Computed values

r²SCAN predicts that ScAuSi [P-62m] has an atomic volume of 17 Å^3/atom. When ScAuSi (P-6m2) is measured, the volume is 17.42 Å³/atom (diffraction). PBE gives La5Sb3Br [P63/mcm] a net spin moment of 0.0 μB per atom. r2SCAN+U predicts that Dy₂MnSbO₇ [Imma, No. 74] (remark: 4f moments left out; the magnetic order is undecided) has a maximum local magnetic moment of 3.42 Bohr magnetons, a volume magnetization μ_0M of 0.00 T and an E(lowest non-FM order) − E(FM) of -1 meV per magnetic atom. r²SCAN gives Lu₅Ni₂In₄ [Pbam, No. 55] a density ρ of 10.06 g/cm^3, an E_coh per atom of 4.26 eV per atom and a D(E_F) of 0.51 per eV per atom. DD-r2SCANH predicts that Li3VO4 [Pmn21] has a DD-r²SCANH E_g(min. direct) − E_g(fundamental) of 0.07 eV. PBE predicts that MoPO4 [Amm2] has a net spin moment of 0.0 μB per atom. HSE06 predicts that beryllium telluride [F4̄3m, No. 216] has a theoretical direct band gap of 4.47 eV. Measurements on it find a smallest direct gap of 4.1 eV (298 K). r²SCAN gives Y2Mo2Co15 [R-3m] a formation enthalpy of 0.0 eV per atom. r²SCAN predicts that LiCrGeO₄ [Imma, No. 74] has a maximum local magnetic moment of 2.41 Bohr magnetons, a volume magnetization μ_0M of 0.00 T and an E(lowest non-FM order) − E(FM) of -19 meV per magnetic atom. r²SCAN predicts that CoVO₃ [Pnma, No. 62] has an atomic volume of 10 Å^3/atom. r2SCAN+U gives Li₃Co₄Cr₃O₁₀ [C2, No. 5] an atomic volume of 9 Å^3/atom. r²SCAN predicts that SrNiF₆ [R3̄m, No. 166] has a shear modulus of 30 GPa and an E-modulus of 77 GPa.